compound  space group  system  method  remark  result  measured
silver uranium fluoride (Ag2UF6)  P-62m  -  GAM  -  cell volume per atom 15 Å^3/atom  -
chromium boride (CrB3)  R-3m  in the unit cell of WB3  SCAN+rVV10  doubtful: the average over energy may be far from the value at the Fermi level itself, and can even change the other way  average DOS within approximately ±0.2 eV of the Fermi level 0.363 states/eV per atom  -
Hf3Zr2TiPd6  Cmm2  -  PET-MAD-S 1.6 (machine-learned potential)  -  compression modulus 112 GPa  -
intermetallic HfPdFeGa  F-43m  -  PBEsol+SOC  not the ground state  magnetic moment 0.2 Bohr magnetons per atom  -
C4H4Br2HgN2  C2/c  -  r²SCAN+D3(BJ)  -  compression modulus 16 GPa  -
lanthanum yttrium tantalum oxide (LaYTa2O8)  C2  +2% biaxial strain in (001), no Poisson relaxation  r2SCAN meta-GGA  -  m_h* (harmonic average over directions) 1.886 mₑ; energy relative to the unstrained structure 9.105 meV per atom; average in-plane stress (σ_xx + σ_yy)/2 (tensile > 0) 5.580 GPa  -
BaRhIrSi2  I-4m2  -  PBEsol+DMFT  -  maximum dynamically screened moment of a d shell in the paramagnetic state 0.000 μ_B; instantaneous d-shell moment (maximum over sites) 1.135 μ_B; quasiparticle mass enhancement 1.015  -
intermetallic MgAl  C2/m  -  MS0  -  cell volume per atom 19 Å^3/atom  -
Al7P2As3Sb2  Cm  -  DFT (PBEsol)  -  m_h* (harmonic average over directions) 0.303 mₑ  -
Pb7Bi2  P-31m  -1.6% biaxial strain in the (0001) plane  optB88-vdW  doubtful: the k-mesh, or the interpolation on it, may be too coarse  average DOS within approximately ±0.2 eV of the Fermi level 0.648 states/eV per atom  -
Ag  Im-3m  at 10 GPa  r2SCAN meta-GGA  -  cell volume per atom 16 Å^3/atom  Ag (Fm-3m) at ambient pressure: volume 17.06 Å³/atom (diffraction)
Sr3TiFe2O9  P4/mmm  -  DFT (PBEsol)  -  average DOS within approximately ±0.4 eV of the Fermi level 0.202 states/eV per atom; spin polarisation in the vicinity of the Fermi level -32.56 %; maximum local spin moment 2.669 μ_B  -
wolframite-type gallium tantalate  P2/c  (010) plane strained biaxially by +1%  DFT (PBEsol)  doubtful  m_h* (harmonic average over directions) 3.367 mₑ  -
intermetallic TiMnPtIn  F-43m  -  PBEsol+DMFT  -  maximum dynamically screened moment of a d shell in the paramagnetic state 3.293 μ_B; instantaneous d-shell moment (maximum over sites) 3.467 μ_B  -
platinum zinc silicide (Pt5ZnSi)  P4/mmm  -  SG4  -  cell volume per atom 15 Å^3/atom  -
CrCoPt2  P4/mmm  -  HSE06 hybrid DFT  -  calculated bandgap 0.0 eV  -
lithium azide  R-3m  -  DFT (PBEsol)  -  wavenumber of the lowest-lying optical phonon at the Brillouin zone centre (negative if imaginary) 114.1 cm⁻¹; average high-frequency dielectric constant 2.830; long-wavelength refractive index n_∞ averaged over polarisation directions 1.682; n_e − n_o 0.566  -
Ti2MnAu2CoAl2  P-4m2  -  N12  -  magnetic moment 0.1 Bohr magnetons per atom  -
SbNiF6  R-3  at 1.5 GPa  BLYP+SOC  -  average DOS within approximately ±0.2 eV of the Fermi level 0.284 states/eV per atom; maximum local spin moment 1.475 μ_B; highest atom-resolved orbital moment m_L in absolute value 0.127 μ_B  -
ZnSnSeTe  P3m1  in the unit cell of CdSnSeTe  r²SCAN+rVV10  -  mean distance to the closest neighbouring atom 2.709 Å; average distance from the Zn site to its 4 nearest neighbors 2.623 Å  -
chalcopyrite AgInSe2  I-42d  +0.5% biaxial strain in the (110) plane  DFT-LDA  -  energy relative to the unstrained structure 0.319 meV per atom; average in-plane stress (σ_xx + σ_yy)/2 (tensile > 0) 0.376 GPa  -
intermetallic Ca2Cu3Ga  R-3m  -  SevenNet-l3i5 (machine-learned potential)  -  c44 21.97 GPa; polycrystalline Poisson's ratio ν (Hill average) 0.323; polycrystalline longitudinal elastic wave velocity v_l 4.298 km s⁻¹; S-wave velocity of the polycrystalline material 2.198 km s⁻¹; Debye temperature from elastic constants 278.7 K  -
Hg2MgSTe2  I-4m2  -  HSE06 hybrid DFT  -  cell parameter a 4.482 Å; c 18.83 Å; density 6.259 g/cm³; mean distance to the closest neighbouring atom 2.700 Å; d_min(S–first shell) 2.625 Å; longest S–neighbour distance in the first coordination sphere 2.625 Å  -
intermetallic RhNiAg2Al4  Imm2  -  r2SCAN meta-GGA  -  heat of formation -0.4 eV per atom  -